Calculated properties

1. SnGeSe2 (space group Pmc21, #26), nanosheet, 2L: DFT (LDA) (remark: doubtful) electron affinity 4.30 eV
2. γ-Y2Si2O7 (space group P21/c), (010) surface, 16.2 Å film: DFT (PBEsol) electron affinity 2.30 eV
3. thallium bismuth telluride(11-20) slab (space group R-3m, #166), t_film = 9.0 Å: DFT (PBEsol) electron affinity 3.91 eV
4. SnTiSr2O6(100) slab (space group I4/m, #87), t_film = 8.5 Å: WC electron affinity 3.64 eV
5. Sb4SeTe5(010) slab (space group C2/m, #12), t_film = 4.2 Å: DFT (PBE) electron affinity 3.36 eV
6. GeSiO4(010) slab (space group Pc, #7), t_film = 10.2 Å: PBE+D3 electron affinity 4.67 eV
7. Ga2AlN3 (space group Fmm2, #42), nanosheet, 3L: DFT (r2SCAN) electron affinity 3.15 eV
8. wurtzite cadmium sulfide(11-20) slab, t_film = 10.3 Å: HSE06@PBE electron affinity 4.05 eV; vs lab value: CdS (P63mc): electron affinity = 4.8 eV (single crystal, photoemission)
9. HgZnTe2 (space group R3m), (11-20) surface, 9.1 Å film: DFT (PBE) electron affinity 4.12 eV
10. pyrite-type OsS2 (space group Pa-3), (001) surface, 5.6 Å film: DFT (PBEsol) electron affinity 4.35 eV
11. CdSe2O5(001) slab (space group C2/c, #15), t_film = 5.2 Å: DFT (PBEsol) electron affinity 3.35 eV
12. In2YN3(010) slab (space group Immm, #71), t_film = 9.6 Å: rev-vdW-DF2 electron affinity 4.07 eV
13. Cd2SSe (space group P3m1), (11-20) surface, 6.3 Å film: HSE06@PBE electron affinity 3.85 eV
14. SrBaH4 (space group P4/mmm), (101) surface, 10.6 Å film: DFT (PBE) electron affinity 2.62 eV
15. Sn4C3Ge(11-20) slab (space group P3m1, #156), t_film = 7.5 Å: DFT (PBE) electron affinity 4.23 eV
16. yttrium tantalate(100) slab (space group I-4m2, #119), t_film = 4.0 Å: revPBE electron affinity 2.30 eV
17. wurtzite boron phosphide(10-10) slab (space group P63mc, #186), t_film = 11.0 Å: hybrid DFT (HSE06) electron affinity 4.21 eV
18. InGaS2 (space group P63mc), sheet, 2 layers: PBE+D3(BJ) (remark: doubtful) electron affinity 4.85 eV
19. RbBr (space group Pm-3m), (110) surface, 5.6 Å film: DFT (LDA) electron affinity 1.79 eV
20. In3P2Sb(100) slab (space group Imm2, #44), t_film = 8.6 Å: RPBE+D3 electron affinity 3.67 eV
21. Al2CS (space group R3m), (11-20) surface, 6.9 Å film: DFT (r2SCAN) electron affinity 3.59 eV
22. tin diselenide, nanosheet: DFT (LDA) electron affinity 5.60 eV
23. Al2CTe(11-20) slab (space group R3m, #160), t_film = 5.5 Å: DFT (PBE) electron affinity 4.16 eV
24. delafossite silver aluminate(11-20) slab (space group R-3m, #166), t_film = 8.6 Å: HSE06@PBE electron affinity 3.38 eV
25. barium germanate(001) slab (space group P212121, #19), t_film = 6.4 Å: DFT (PBEsol) electron affinity 1.70 eV
26. rock-salt BaO (space group Fm-3m), (001) surface, 11.2 Å film: HSE06@PBE electron affinity 0.93 eV; vs lab value: BaO (Fm-3m): electron affinity = 1 eV
27. HfTiO4 (space group C2), (100) surface, 9.7 Å film: DFT (PBE) electron affinity 4.51 eV
28. BaCd2Sb2, (10-11) film, about 7 Å thick (on the ordered crystal's own axes), with Sr for the outermost Ba: DFT (LDA) electron affinity 3.71 eV
29. rock-salt SrO (space group Fm-3m), (001) surface, 15.6 Å film: DFT (PBE) electron affinity 1.14 eV; vs lab value: SrO (Fm-3m): electron affinity = 1 eV
30. InTe (space group P63/mmc), sheet, 3 layers: PBE+D3(BJ) electron affinity 4.21 eV
31. Zn2HgCdS4(010) slab (space group Cm, #8), t_film = 9.9 Å: DFT (PBEsol) electron affinity 4.27 eV
32. Ga5P2As3(100) slab (space group Imm2, #44), t_film = 3.9 Å: HSE06@PBE electron affinity 3.38 eV